GGA-PBEsol predicts that a C dopant on a N site in CrN (No. 139) (1 out of 16) has a cell length a of 2.878 Å, a unit cell dimension c of 4.066 Å, a mean dopant-site bond length (CN = 6) of 1.989 Å and a relative change in volume per atom of -0.306 %. AM05 predicts that a Sb dopant on a Sn site in SnSiO₄ (No. 65) (1 out of 4) (remark: doubtful: it includes the strain energy of another functional's geometry) has an energy of substitution of 2.22 eV. LAK predicts that Ta₃AlC₂ MAX phase has a density of states N(E) averaged over approximately E_F ± 0.4 eV of 0.158 states/eV per atom. HSE06@PBE predicts that the (110) SnGeSSe surface (No. 26) (film thickness 14.6 Å) has an electron affinity (EA) of 3.74 eV. GGA-PBEsol gives Na2ZnSnO4 (C2/m) a cell length a of 10.91 Å, a cell length b of 3.136 Å, a unit cell dimension c of 5.423 Å, a mass density of 5.338 g/cm³, a mean nearest-neighbour distance of 2.162 Å and a conventional unit cell angle β of 99.72 degrees. r²SCAN gives a Sn dopant on a Ta site in Ta₂O₅ (No. 12) (with 12.5% tin) a cell length a of 8.850 Å, a cell length b of 6.649 Å, a unit cell dimension c of 6.098 Å, a mean dopant-site bond length (CN = 5) of 1.995 Å and a relative change in volume per atom of 7.242 %. PET-OMat-S+D3(BJ) (machine-learned potential) predicts that metacinnabar (HgS) has a G_H of 17.13 GPa, an E_VRH of 46.66 GPa, a c11 of 68.49 GPa, a c12 of 50.23 GPa, a c44 of 26.07 GPa and a ν_H of 0.362. Experiment gives it a C11 of 81.3 GPa (β, 300 K), a C12 of 62.2 GPa (cubic) and a C44 of 26.4 GPa (cubic). r²SCAN+rVV10 predicts that a neutral missing Hf atom in HfZrO₄ (No. 115) (24-atom simulation cell, with respect to the elemental phases) (remark: doubtful: it includes the strain energy of another functional's geometry) has a ΔE_f of 17.36 eV. r²SCAN+D3(BJ)+SOC gives a neutral Nb-on-Hf antisite in HfTaNbC₃ (No. 44) (30-atom simulation cell, with respect to the elemental phases) (remark: doubtful: it includes the strain energy of another functional's geometry) a ΔE_f of 1.06 eV. GGA-PBE predicts that a 2D form of Sn₃Se₂S₂O₂ (remark: doubtful: it includes the strain energy of another functional's geometry) has a mixing energy relative to isostructural Sn₃Se₄S₂ and Sn₃S₂O₄ sheets of 22.95 meV per atom. SCAN gives a Br dopant on an O site (next to 2 Ta and 1 W) in TaWO₄ (No. 65) (with 25% bromine) a density of states N(E) averaged over approximately E_F ± 0.4 eV of 0.383 states/eV per atom. GGA-PBE gives Cu₂Al₃ (No. 164) a cell length a of 4.143 Å, a unit cell dimension c of 5.045 Å, a mass density of 4.607 g/cm³, a mean nearest-neighbour distance of 2.479 Å and a minimum distance between any two atoms of 2.468 Å. When it is measured, a = 4.106, c = 5.094 Å (powder).